DFT results

- ScYN2 [P4/mmm], on the lattice of ScInN2: SevenNet-l3i5 (machine-learned potential) elastic tensor component C44 116.3 GPa
- In5N2P3 [Imm2], -2.25% uniaxial strain along [100]: PBEsol lattice parameter along the a axis 3.796 Å, lattice parameter b 19.77 Å, lattice parameter c 5.499 Å, mass density 5.592 g cm⁻³, avg. NN distance rNN 2.307 Å, d_min(P–first shell) 2.484 Å
- ordered MgTe0.25Se0.75 [#160], -3% (0001) biaxial strain, out-of-plane dimension fixed: LDA calculated lowest direct band-gap energy E_dir 1.322 eV
- Li2CuSb [F-43m], -1% biaxial strain in the (001) plane: revPBE lowest zone-center optical phonon frequency (negative if imaginary) 115.2 1/cm
- W (wolfram): r2SCAN elastic tensor component C44 151.8 GPa, Poisson's ratio (Hill) 0.286, longitudinal sound speed in the polycrystalline material 5.283 km s⁻¹, transverse sound velocity vt of the polycrystalline aggregate 2.892 km s⁻¹, elastic Debye temperature θD 381.3 K [measured: C44 = 161 GPa (single crystal, 293 K), Poisson's ratio = 0.284 (bcc), longitudinal speed of sound = 5174 m/s (bcc, 298 K), transverse speed of sound = 2.88 km/s, Debye temperature = 388 K (bcc, 0 K, calorimetric)]
- Co8WTi3 [#160]: PET-OMat-S (machine-learned potential) ΔHf -0.22 eV/atom
- AlZrB4 [#47], ε_biax = +2% in the (001) plane: PET-MAD-S 1.6 (machine-learned potential) E_strain 9.005 meV per atom, avg. in-plane stress (+ = tension) 7.377 GPa
- ZnGeS2 [#129], pressure: 2 GPa: r2SCAN+rVV10 lattice parameter along the a axis 4.576 Å, lattice parameter c 8.135 Å, mass density 3.940 g cm⁻³, avg. NN distance rNN 2.424 Å, mean distance d_avg of the 5 nearest atoms from the Ge site 2.475 Å
- rock-salt zirconium mononitride [#225]: PBE (remark: doubtful) atomic volume 12.1 Å^3/atom [measured: volume = 11.99 Å³/atom (diffraction)]
- ordered Hf0.5Zr0.5SSe, 2D slab: PBE (remark: without LO-TO splitting) maximum zone-center phonon frequency (no LO-TO splitting) 301 1/cm
- GaTe, sheet, on the lattice of GaSe: revTPSS electron affinity 3.58 eV
- WC-type zirconium monotelluride, +1.5% (0001) biaxial strain, out-of-plane dimension fixed: revPBE mean magnitude of the group velocity on the Fermi surface 2.868 10⁵ m/s